{"compound": "Lu1 O8 Sc1 V2", "space_group": "No. 82", "method": "hybrid DFT (HSE06)", "average volume per atom [A^3/atom]": 10.9}
{"compound": "Al4 As2 Se1 Sn1", "space_group": "No. 121", "method": "optB86b-vdW", "hole conductivity effective mass (directional harmonic mean) [mₑ]": 0.364}
{"compound": "NbN", "space_group": "Cm", "system": "on the lattice of WN", "method": "hybrid DFT (HSE06)", "average DOS within approximately ±0.2 eV of the Fermi level [states/eV per atom]": 0.190, "average v_F [10⁵ m/s]": 4.113}
{"compound": "Co1 Cs1 S2", "space_group": "No. 71", "method": "TM", "remark": "doubtful: it includes the strain energy of another functional's geometry", "E_f [eV per atom]": -0.70}
{"compound": "Al1 As1 N2 Ti4", "space_group": "No. 187", "method": "PET-MAD-S 1.6 (machine-learned potential)", "average volume per atom [A^3/atom]": 13.0}
{"compound": "Ti2Se", "space_group": "P63/mmc", "system": "-3.6% biaxial strain in the (0001) plane", "method": "DFT (r2SCAN)", "average volume per atom [A^3/atom]": 16.6, "experimental value": "unstrained Ti2Se (Pnnm): volume = 16.46 Å³/atom (diffraction)"}
{"compound": "Rh5 Ti1", "space_group": "No. 65", "system": "+2% uniaxial strain along [001]", "method": "DFT (PBEsol)", "average volume per atom [A^3/atom]": 13.8}
{"compound": "Heusler TaCo₂Al", "system": "-2.25% uniaxial strain along [110]", "method": "PBEsol+DMFT", "maximum long-time d-shell magnetic moment in the paramagnetic phase [Bohr magnetons]": 0.474, "largest unscreened (instantaneous) d-shell local moment [Bohr magnetons]": 1.451, "quasi-particle mass in units of the bare band mass": 1.837}
{"compound": "O2 Sb2 Se1", "space_group": "No. 139", "method": "BEEF-vdW", "average volume per atom [A^3/atom]": 17.7}
{"compound": "ordered Ba₀.₇₅Sr₀.₂₅AgP₀.₅As₀.₅", "space_group": "No. 8", "method": "DFT (r2SCAN)", "D_calc [g/cm³]": 6.010, "⟨d_NN⟩ [angstrom]": 2.869, "a-axis length [angstrom]": 19.32, "b-axis length [angstrom]": 4.545, "lattice parameter c [angstrom]": 7.877, "β angle of the conventional unit cell [deg]": 114.1}
{"compound": "Y2TiAl9", "space_group": "P-3m1", "method": "PET-OMAD-S (machine-learned potential)", "average volume per atom [A^3/atom]": 17.7}
{"compound": "wurtzite MgTe", "space_group": "P63mc", "method": "PET-MAD-S 1.6+D3(BJ) (machine-learned potential)", "E − E(R3m) [meV atom⁻¹]": 0.54}
{"compound": "ordered HgAs₁.₅P₀.₅", "space_group": "No. 7", "method": "DFT (r2SCAN)", "remark": "doubtful", "average high-frequency dielectric constant": 14.09, "isotropically averaged refractive index n(λ → ∞)": 3.754}
{"compound": "wurtzite InP", "space_group": "P63mc", "system": "+3% shear strain between [11-20] and [0001]", "method": "hybrid DFT (HSE06)", "calculated E_g (direct) [eV]": 1.384, "strain energy [meV atom⁻¹]": 2.128, "stress in shear [GPa]": 0.884, "experimental value": "InP (P63mc): band gap = 1.42 eV (nanostructure, 300 K, photoluminescence)"}
{"compound": "Heusler ZrPd₂Al", "system": "+3% biaxial strain in the (001) plane, other dimensions held", "method": "hybrid DFT (HSE06)", "remark": "without LO-TO splitting", "highest optical phonon frequency at Γ [cm⁻¹]": 223}
{"compound": "Mg2 S1 Te6 Zn5", "space_group": "No. 160", "method": "PET-OMat-S (machine-learned potential)", "incompressibility [GPa]": 40}